First-principles data

When trigonal HfSiC2 (P3m1) is calculated with rSCAN, the calculated lowest direct bandgap is 1.518 eV. We ran HSE06@PBE on zinc-blende ZnS (F-43m) (at p = 4 GPa) and found that its calculated lowest direct bandgap is 3.418 eV. In the lab, ZnS (sphalerite, F-43m) at ambient pressure shows a band gap of 3.6 eV (at Γ). When orthorhombic lutetium tantalate (LuTaO4) (Cmmm) is calculated with PBE, the calculated lowest direct bandgap is 2.629 eV. When 24R-silicon carbide (+3% biaxial strain in (0001), no Poisson relaxation) is calculated with optB88-vdW, the calculated lowest direct bandgap is 2.921 eV. Experiment gives unstrained SiC (cubic, F-43m) a smallest direct gap of 6.0 eV (300 K). When a freestanding sheet of ScSbSTe2 is calculated with HSEsol, the calculated lowest direct bandgap is 1.567 eV. We ran GW (G₀W₀@PBE) on trigonal Sn2SSe3 (P3m1) and found that its calculated lowest direct bandgap is 1.394 eV. When SnPbSi2O8 (Imm2) is calculated with HSE06@PBE, the calculated lowest direct bandgap is 3.087 eV. We ran HSE06@PBE on trigonal Zn4GeSiO8 (P3m1) and found that its calculated lowest direct bandgap is 3.836 eV. When cubic gallium antimonide (lattice fixed to that of AlSb) is calculated with HSE06, the calculated lowest direct bandgap is 0.252 eV. In experiments on unstrained GaSb (F-43m), the band gap is 0.67 eV (direct). We ran PW91 on trigonal MgTiN2 (P3m1) (at p = 12 GPa) and found that its calculated lowest direct bandgap is 0.678 eV. When a freestanding sheet of MgCdCl4 is calculated with HSE06, the calculated lowest direct bandgap is 5.881 eV. We ran GW (G₀W₀@LDA) on trigonal Zn2SSe (P3m1) and found that its calculated lowest direct bandgap is 2.125 eV. We ran PBEsol on orthorhombic Sc2GaN3 (Immm) and found that its calculated lowest direct bandgap is 1.641 eV. When monoclinic hafnium silicate (HfSiO4) (C2) is calculated with HSE06, the calculated lowest direct bandgap is 6.296 eV. When fluorite ceria (+1% biaxial strain in (001), no Poisson relaxation) is calculated with HSE06, the calculated lowest direct bandgap is 3.642 eV. Experimentally, unstrained CeO2 (cubic fluorite, Fm-3m) has a smallest direct gap of 3.27 eV (powder, UV-vis absorption). We ran PBE on Al4As3Sb (Pmm2) and found that its calculated lowest direct bandgap is 0.908 eV. When a freestanding sheet of Zn2NBr (lattice fixed to that of Zn2NCl) is calculated with LAK, the calculated lowest direct bandgap is 0.953 eV. When trigonal W2MoO9 (P-3m1) (under uniaxial strain of -1.6% in the [0001] direction) is calculated with PBEsol, the calculated lowest direct bandgap is 0.506 eV. When Al2PSb (R3m) is calculated with GW (G₀W₀@PBE), the calculated lowest direct bandgap is 1.200 eV. When tetragonal hafnium germanate (HfGeO4) (I-4m2) is calculated with rSCAN, the calculated lowest direct bandgap is 4.104 eV. When rhombohedral Sc3In2N5 (R-3m) ((0001) in-plane biaxial strain of -0.75%) is calculated with PBE, the calculated lowest direct bandgap is 1.809 eV. When pyrochlore indium germanate (at p = 1.5 GPa) is calculated with PBE0@PBE, the calculated lowest direct bandgap is 3.854 eV. When In2Ge2O7 (C2/m) at ambient pressure is measured, the band gap is 4.43 eV. When wurtzite gallium nitride (+2.4% biaxial strain in (10-10), no Poisson relaxation) is calculated with GW (G₀W₀@PBEsol), the calculated lowest direct bandgap is 2.311 eV. When unstrained GaN (wurtzite, P63mc) is measured, the band gap is 3.4 eV (optical). We ran GLLB-SC on a freestanding sheet of HfZrSe4 (uniaxial strain of -2.4% in the sheet plane, transverse to the shortest primitive vector) and found that its calculated lowest direct bandgap is 0.832 eV.